First-principles data

| compound | symmetry | case | method | remark | result | lab value |
|---|---|---|---|---|---|---|
| RhNbO4 | P2/c | (010) surface, 17.1 Å film | hybrid DFT (HSE06) | - | E_vac − E_CBM 5.45 eV | - |
| 4H-SiC | P6_3mc, No. 186 | phosphorus replacing carbon (site 2 of 2), site fraction 1/16 | DFT (r2SCAN) | doubtful | energy of substitution 3.20 eV | - |
| Ag2 Mg4 Sr1 | P4_2/mnm, No. 136 | - | PET-MAD-S 1.6 (machine-learned potential) | - | lowest optical phonon frequency at Γ (imaginary shown as negative) 64.13 cm-1 | - |
| Ba2MnO4 | I4/mmm | - | DFT (PBEsol) | not the ground state | E_f -2.45 eV atom⁻¹ | - |
| orthorhombic CuGeO3 | - | magnesium replacing germanium, site fraction 1/6 | revPBE0 | not the ground state | calculated electronic gap between occupied and empty levels 1.847 eV; total spin magnetic moment of the cell 4 μB; largest on-site spin moment 0.778 μB | - |
| MgAl2GeN4 | I-42m | - | SCAN | - | calculated max. energy gap near E_F 3.932 eV; calculated electronic gap between occupied and empty levels 3.932 eV | - |
| tetragonal YC2 | I4/mmm | (001) surface, 9.2 Å film | hybrid DFT (HSE06) | - | calculated band gap E_g 0.00 eV | bulk YC2 (I4/mmm): band gap 0 eV (a metal, no gap) |
| Zr5Ti5Ge6 | Amm2 | - | r²SCAN+SOC | - | average DOS within approximately ±0.4 eV of the Fermi level 0.587 states/eV per atom | - |
| C4 Hf2 Mo1 N4 Ta2 Zr3 | C2/m, No. 12 | - | DFT (r2SCAN) | - | average distance between Zr and its 6 nearest neighbours 2.295 Å; average distance between Mo and its 6 nearest neighbours 2.285 Å | - |
| Cu2 Hf3 Pt1 Zn3 | P-62m, No. 189 | (10-10) surface, d_slab = 11.8 Å | DFT (r2SCAN) | - | mean distance to the closest neighbouring atom 2.562 Å; slab thickness between the outermost nuclei 10.38 Å; minimum distance between any two atoms 2.466 Å | - |
| Al2 Cu1 Ni2 Ti1 | Amm2, No. 38 | (010) surface, d_slab = 4.2 Å | DFT (r2SCAN) | - | mean distance to the closest neighbouring atom 2.452 Å; slab thickness between the outermost nuclei 2.405 Å; minimum distance between any two atoms 2.389 Å | - |
| Ga1 In5 P6 | C222, No. 21 | neutral phosphorus self-interstitial, 24 atoms per supercell | DFT (PBEsol) | - | calculated max. energy gap near E_F 0.287 eV; calculated electronic gap between occupied and empty levels 0.000 eV | - |
| ordered Al0.25Ga0.75SnTe | Pm, No. 6 | - | HSE06+D3(BJ) | - | mean atomic volume 30.8 Å³/atom | - |
| In2 Pt1 | I4/mcm, No. 140 | (101) surface, d_slab = 8.5 Å | hybrid DFT (HSE06) | - | average DOS within approximately ±0.2 eV of the Fermi level 0.405 states/eV per atom | - |
| Be1 Cl6 Ge1 K1 Na1 | R3, No. 146 | - | DFT (r2SCAN) | - | c44 6.38 GPa; frequency of the highest optical mode at Γ in the computed cell 715.9 cm-1; excess enthalpy over a mechanical mixture of R3 K2BeGeCl6 and R3 Na2BeGeCl6 5.235 meV atom⁻¹; Poisson's ratio (Voigt–Reuss–Hill average) 0.355; aggregate compressional wave velocity V_P 3.172 km s⁻¹; isotropic aggregate V_S 1.503 km s⁻¹ | - |
| Cl3 F3 Tl2 V1 | Fmm2, No. 42 | - | DFT (PBEsol) | doubtful: the cell and its end members may not have kept one structure | excess enthalpy over a mechanical mixture of Fm-3m Tl2VF6 and Fm-3m Tl2VCl6 -12.35 meV atom⁻¹ | - |